Task: estimate the DFT (PBEsol) result for rhombohedral bismuth selenide.
Answer: theoretical bandgap energy 0.15 eV
As measured, it has a band gap of 0.27 eV (tetradymite, 298 K).

Task: estimate the PBE0 result for antifluorite lithium telluride.
Answer: theoretical bandgap energy 3.83 eV

Q: What does hybrid DFT (HSE06) give for cotunnite-type lead bromide?
A: The theoretical bandgap energy is 4.00 eV.
Experimentally, it has a band gap of 4.1 eV (8 K, two-photon excitation spectroscopy).

Task: estimate the an optimally tuned hybrid with spin-orbit coupling result for cadmium germanium phosphide chalcopyrite (single point on the r2SCAN geometry).
Answer: theoretical bandgap energy 1.57 eV
Experiment gives CdGeP2 (I-42d) a band gap of 1.8 eV.

Q: What does r²SCANh give for lawsonite (CaAl₂Si₂O₇(OH)₂·H₂O) [Cmcm, #63]?
A: The theoretical bandgap energy is 7.05 eV.

Task: estimate the r²SCAN0 result for NbS2Cl2 [C2/m].
Answer: theoretical bandgap energy 3.48 eV
In experiments on it, the band gap is 1.89 eV (single crystal, 298 K, indirect, optical absorption).

Q: What does hybrid DFT (HSE06) give for spinel cadmium chromium selenide?
A: The theoretical bandgap energy is 1.27 eV.
Measurements on CdCr2Se4 (Fd-3m) find an optical gap of 1.32 eV (spinel, absorption edge).

Task: estimate the HSEsol result for NaVSi2O6 [C2/c].
Answer: theoretical bandgap energy 3.19 eV

Task: estimate the hybrid DFT (HSE06) result for sodium lutetium sulfide [R-3m, #166].
Answer: theoretical bandgap energy 3.33 eV

Q: What does B3LYP give for silver orthoperiodate [R-3c, #167]?
A: The theoretical bandgap energy is 1.44 eV.
As measured, it has a band gap of 1.4 eV (optical).

Q: What does r²SCAN0 give for siderite (iron carbonate)?
A: The theoretical bandgap energy is 4.99 eV.

Task: estimate the vdW-DF-cx result for beta-manganese sulfide [F-43m, #216].
Answer: theoretical bandgap energy 0.94 eV